Computed values

Crystal & Space group & Case & Functional & Result & expt. \\
\hline
BeTl₂GeTe₄ & I4̄2m & I4̄2m-ordered, unlike-pair fraction 33% & LDA & theoretical bandgap energy 0.00 eV & - \\
W & Fm-3m & - & LDA & mean atomic volume 15.6 Å^3/atom & W (Im-3m): volume = 15.85 Å³/atom (diffraction) \\